Computed values

C18H14O2Se2 (space group P-1), (010) in-plane biaxial strain of -0.75%
functional: r2SCAN+D3(BJ)
volume per atom: 10.5 Å³ per atom

CoFe8PdPt6 (space group P-1), 20 GPa
functional: CHGNet 0.3.0 (machine-learned potential)
volume per atom: 11.9 Å³ per atom

Hf5N8Sc2Zr (space group I4/mmm), (110) in-plane biaxial strain of -3%
functional: DFT (PBEsol)
volume per atom: 10.8 Å³ per atom

MoS6V2 (space group P-1)
functional: rVV10
volume per atom: 18.3 Å³ per atom

CrN6Ta2W3 (space group C2/m)
functional: BEEF-vdW
volume per atom: 10.2 Å³ per atom

AsBIn2P2 (space group Cm)
functional: hybrid DFT (HSE06)
volume per atom: 20.8 Å³ per atom

FeMn4Ni4Pt (space group P4/m)
functional: PET-OMat-S (machine-learned potential)
volume per atom: 12.7 Å³ per atom

Co2IrNb2Ru3 (space group Pmm2), 5 GPa
functional: BEEF-vdW
volume per atom: 13.8 Å³ per atom

SrMg2As2O8 (space group R-3)
functional: hybrid DFT (HSE06)
volume per atom: 12.4 Å³ per atom

GeNi (space group P213)
functional: DFT (PBEsol)
volume per atom: 12.6 Å³ per atom
measured: GeNi (Pnma): volume = 13.40 Å³/atom (diffraction)

Al9Cr2 (space group P21/c)
functional: DFT (PBEsol)
volume per atom: 15.1 Å³ per atom

Ag6Cu3In2 (space group C2/m)
functional: DFT (PBEsol)
volume per atom: 16.0 Å³ per atom

GaO2V (space group R-3m)
functional: DFT (r2SCAN)
volume per atom: 11.0 Å³ per atom

beta-O (space group R-3m)
functional: HSE06+D3
remark: doubtful: two programs disagree under rVV10
volume per atom: 19.1 Å³ per atom

B2Hf3N (space group P-3m1), uniaxial [0001] strain of -2.4%
functional: DFT (PBEsol)
volume per atom: 12.7 Å³ per atom

MgZn2 (space group C2/c), (001) in-plane biaxial strain of +1%
functional: DFT (PBEsol)
volume per atom: 16.2 Å³ per atom
measured: unstrained MgZn2 (P63/mmc): volume = 16.23 Å³/atom (diffraction)